First-principles data

compound & space group & system & measured & method & calculated band gap [eV] \\
\hline
Ag2 O3 Si1 & Cmc2₁ & - & - & HSE & 2.05 \\
Al2SbAs & P-4m2 & - & - & G0W0 with spin-orbit coupling & 1.45 \\
Ruddlesden-Popper Sr2TiO4 & I4/mmm & - & band gap 3.5 eV (powder, UV-Vis against BaSO4) & an optimally tuned hybrid with spin-orbit coupling & 4.04 \\
Cs3 F8 V1 & P6₃mc & - & - & r2SCAN+U & 1.57 \\
S4 Se1 Zn5 & I4̄ & - & - & r2SCANh & 3.16 \\
Ca1 S4 Sc2 & Pnma & - & - & DD-RSH-CAM & 2.63 \\
K4CdP2 & R-3m & - & - & HSE & 1.44 \\
SrAu2GeSe4 & I222 & - & - & r²SCAN & 1.02 \\
Cl4 Cs2 F2 Hf1 & C2/m & - & - & HSE & 5.71 \\
SnSb3 & Im-3m & - & - & r2SCAN+rVV10 & 0.00 \\
S3 Se1 Sr4 & C2/m & - & - & DD-r2SCANH with spin-orbit coupling & 4.05 \\
Al1 Bi1 Cl4 Te1 & I4̄ & - & - & G0W0 with spin-orbit coupling & 2.31 \\
Sc2Cu3 & I4/mmm & - & - & r²SCAN & 0.00 \\
scheelite SrWO₄ & I4₁/a & - & - & HSE & 6.18 \\
MgCd4O5 & I-4 & - & - & HSE & 1.64 \\
beta-Zr₂N₂S & - & - & Zr2N2S (P63/mmc): optical gap 2.9 eV (film, nanostructure, 99 nm, ellipsometry) & r2SCANh & 1.45 \\
zircon-type ScAsO4 & I41/amd & - & - & HSE & 5.99 \\
Mg5 O6 Zn1 & C2/m & - & - & HSE & 5.50 \\
baddeleyite-type NbON & - & - & NbON (P21/c): optical gap 2.1 eV (at an unstated temperature, on a film) & r²SCAN & 1.99 \\
As1 Cs1 Te2 & P2₁/c & - & - & r2SCAN+rVV10 & 0.70 \\
Mg1 P4 Si2 Zn1 & I4̄ & start: r²SCAN & - & GW (G0W0 from r2SCAN) & 2.20 \\
Al1 Sb1 & - & - & band gap 1.6 eV (zincblende, 0 K) & HSE & 1.78 \\
inverse trirutile Mn₂TeO₆ & P4₂/mnm & - & - & HSE & 2.36 \\
Ca1 Ga2 S4 & Cccm & - & Ca1 Ga2 S4 (orthorhombic, Fddd): band gap 4.2 eV & HSE & 3.78 \\